Crystal	Symmetry	Functional	Result	measured
chalcopyrite lithium indium diselenide	-	r2SCAN+rVV10	stiffness coefficient c$_{11}$ 45.3 GPa; stiffness coefficient c$_{12}$ 28.0 GPa; stiffness coefficient c$_{13}$ 32.0 GPa; stiffness coefficient c$_{33}$ 51.5 GPa; stiffness coefficient c$_{44}$ 22.6 GPa; stiffness coefficient c$_{66}$ 19.4 GPa	-
monoclinic HgMgNaF$_5$	No. 15	r²SCAN	effective electron mass in the b direction 0.72 mₑ; conduction-band effective mass along the [10$\bar{1}$] axis 0.80 mₑ; electron mass 3° off the [101] direction 0.94 mₑ	-
monoclinic C$_6$H$_5$NS$_4$	No. 14	r2SCAN+rVV10	average volume per atom 13 Å3/atom	volume = 14.33 Å³/atom (295 K, diffraction)
MoMn2GaN	P4/mmm	r²SCAN	shortest Mn–N distance 1.97 Å; shortest Mo–N distance 2.05 Å; shortest Mo–Ga distance 2.78 Å	-
trigonal PuSrKBr$_6$	No. 163	r2SCAN+U	average volume per atom 40 Å3/atom	-
monoclinic BiSn$_2$Mg$_8$	No. 12	r²SCAN	number of electrons in occupied 5s states per Sn atom 1.8; occupied Sn 5s band center relative to the Fermi level -7.63 eV; number of electrons in occupied 5p states per Sn atom 4.2; occupied Sn 5p band center relative to the Fermi level -2.78 eV; number of electrons in occupied 6s states per Bi atom 1.9; occupied Bi 6s band center relative to the Fermi level -11.46 eV	-
La6CmO12	R-3	r2SCAN shifted to the HSE06 gap	n$_{⊥c}$ (λ = 589 nm) 2.48; refractive index n$_c$ at 589 nm 2.39	-
hexagonal PdCaP	No. 187	r²SCAN	stiffness coefficient c$_{11}$ 180 GPa; stiffness coefficient c$_{12}$ 102 GPa; stiffness coefficient c$_{13}$ 48.4 GPa; stiffness coefficient c$_{33}$ 95.1 GPa; stiffness coefficient c$_{44}$ 32.8 GPa	-
monoclinic Zn$_3$Cu$_4$Ni	No. 12	r²SCAN	ε′(633 nm) -16; imaginary dielectric function ε$_2$(633 nm) 19	-
monoclinic PmO$_2$H	No. 11	r2SCAN shifted to the HSE06 gap	n(0) 1.86; high-frequency dielectric constant ε$_∞$ 3.45; 589 nm refractive index 1.89; long-wavelength birefringence 0.055; refractive-index anisotropy at 589 nm 0.057; V-number 45	-
monoclinic Bi$_2$Ti$_5$	No. 12	r²SCAN	shortest Ti–Ti distance 2.81 Å; shortest Ti–Bi distance 2.93 Å	-
monoclinic PdCuBr$_4$	No. 12	r2SCAN+rVV10	electron effective mass m$_n$* (density of states) 8.3 mₑ; effective conduction band density of states (300 K) 6e+20 cm⁻³; energy of the next same-spin conduction band above the lowest conduction band 0.02 eV; hole eff. mass 1.7 mₑ; effective hole mass for density of states calculations 2.1 mₑ; valence band effective density of states N$_v$ at 300 K 7.4e+19 cm⁻³	-
triclinic C$_{14}$H$_{14}$ClNO$_6$	No. 2	r2SCAN+rVV10	shortest H–N distance 1.03 Å; shortest H–O distance 1.06 Å; shortest C–H distance 1.08 Å; shortest C–O distance 1.21 Å; shortest C–C distance 1.38 Å; shortest C–Cl distance 1.74 Å	-
trigonal U$_2$CaBa$_3$S$_9$	No. 164	r2SCAN+rVV10	enthalpy of formation -2.1 eV/atom	-
tetragonal MnNb$_4$Si	No. 124	r²SCAN	d ln μ/d ln V of the magnetic moment μ 2.30; hydrostatic bulk modulus 179 GPa	-
SrBiO2I	Cmcm	r²SCAN	electric field gradient (EFG) V$_{zz}$ at strontium nuclei 4.81 ×10²¹ V/m²; η$_Q$(Sr) 0.42; Sr quadrupolar coupling constant C$_Q$ (absolute value) 35.5 MHz; highest NQR transition frequency for Sr 5.82 MHz; electric field gradient (EFG) V$_{zz}$ at bismuth nuclei -30.5 ×10²¹ V/m²; η$_Q$(Bi) 0.40	-